Calculated properties

According to LDA, Mg2C (Fm-3m) (+0.75% biaxial strain in the (110) plane) has a static εr of 16.5.
According to r2SCAN, InAl3P3As (Pmm2) has an a-axis length of 3.980 Å, a lattice parameter b of 3.981 Å, a lattice constant c of 11.27 Å, a calculated density of 3.381 g cm⁻³, a mean NN distance of 2.413 Å and a min. P–1NN distance of 2.381 Å.
According to r2SCAN, NiMoF6 (R-3) has a wavenumber of the lowest-lying optical phonon at the Brillouin zone centre (negative if imaginary) of 128.6 cm⁻¹.
According to HSE06, B2Ga2Al3P7 (R3m) (fixed B2Ga2Al3As7 cell) has a calculated bandgap energy of 1.49 eV.
At the r2SCAN level, Cs2RbWF6 (Fm-3m) shows an a-axis length of 9.387 Å, a calculated density of 5.212 g cm⁻³ and a mean NN distance of 2.367 Å.
At the HSE06 level, YRhC2 (Amm2) (+2% [010] uniaxial strain) shows a calculated bandgap energy of 0.00 eV.
At the PBEsol level, InGaAlP3 (Imm2) (remark: without LO-TO splitting) shows a highest phonon wavenumber at q = 0 (without LO–TO splitting) of 426 cm⁻¹.
Experiment gives MnTe (F-43m) a highest zone-centre phonon of 190 cm⁻¹ (film, 17 K, Raman scattering). According to r2SCAN, MnTe (P42/mnm) (remark: not the ground state; without LO-TO splitting) has a highest phonon wavenumber at q = 0 (without LO–TO splitting) of 192 cm⁻¹.
At the PET-OMat-S (machine-learned potential) level, TaRuIrCo (Pmmm) (remark: without LO-TO splitting) shows a highest phonon wavenumber at q = 0 (without LO–TO splitting) of 205 cm⁻¹.
According to r2SCAN+D3(BJ)-ATM, InAl3N4 (Pmm2) (remark: without LO-TO splitting) has a highest phonon wavenumber at q = 0 (without LO–TO splitting) of 761 cm⁻¹.
According to PET-OMAD-S (machine-learned potential), BeCd2ZnTe4 (R3m) (remark: without LO-TO splitting) has a highest phonon wavenumber at q = 0 (without LO–TO splitting) of 462 cm⁻¹.
In experiments on unstrained TiO2 (anatase, I41/amd), the smallest direct gap is 3.98 eV (experiment quoted from earlier work). According to PBEsol, TiO2 (Pna21) (+2% uniaxial strain along [010], other dimensions held) has a calculated lowest direct bandgap of 3.232 eV.